DFT results

crystal  space group  case  functional  cell volume per atom [A^3/atom]  lab value
MgZn<sub>2</sub>Se<sub>2</sub>Te  P3m1, no. 156  -  PET-OMAD-S (machine-learned potential)  25.6  -
beta-trilithium antimonide  -  under uniaxial strain of +0.8% in the [110] direction  PBEsol  17.1  unstrained Li3Sb (Fm-3m): volume = 17.75 Å³/atom (diffraction)
rock-salt ZnO  Fm-3m  -  PBE  10.2  ZnO (P63mc): volume = 11.90 Å³/atom (298 K, diffraction)
fcc iridium  -  under biaxial strain of -1.5% in the (001) plane  LDA  13.7  unstrained Ir (Fm-3m): volume = 14.15 Å³/atom (diffraction)
carbon  R-3m, no. 166  under biaxial strain of -1.2% in the (0001) plane  GFN1-xTB (tight binding)  8.4  unstrained C (Fd-3m): volume = 5.67 Å³/atom (313 K, diffraction)
cadmium metaphosphate  P-31m, no. 162  -  PBEsol  9.8  CdP2O6 (C2/c): volume = 13.41 Å³/atom (296 K, diffraction)
rock-salt SnTe  Fm-3m  -  PBE  32.7  volume = 31.11 Å³/atom (diffraction)
CaZn5  P6/mmm  -  PBE  17.1  -
δ-Al<sub>3</sub>Ni<sub>2</sub>  P-3m1, no. 164  -  vdW-DF2  14.8  -
TaNbC2  P4/nmm  2 + 2 superlattice  MACE-MPA-0 (machine-learned potential)  11.3  -
Ru2GeSi  Fm-3m  -  LDA  12.7  -
wurtzite magnesium monoxide  P6<sub>3</sub>mc, no. 186  -  rigid-ion Morse (force field)  12.1  MgO (Fm-3m): volume = 9.33 Å³/atom (298 K, diffraction)
bcc wolfram  -  under biaxial strain of -2% in the (111) plane  r2SCAN  15.6  unstrained W (Im-3m): volume = 15.85 Å³/atom (diffraction)
Ruddlesden-Popper Sr2TiO4  I4/mmm  -2% biaxial strain in the (001) plane  PET-MAD-S 1.6 (machine-learned potential)  13.3  unstrained Sr2TiO4 (I4/mmm): volume = 13.58 Å³/atom (diffraction)
shandite-type Ni<sub>3</sub>Sn<sub>2</sub>S<sub>2</sub>  R-3m, no. 166  under 7.5 GPa  PBE  15.4  Ni3Sn2S2 (R-3m) at ambient pressure: volume = 16.25 Å³/atom (diffraction)
cubic NaO<sub>4</sub>Cl  F-43m, no. 216  -  MACE-MPA-0 (machine-learned potential)  16.4  volume = 15.88 Å³/atom (diffraction)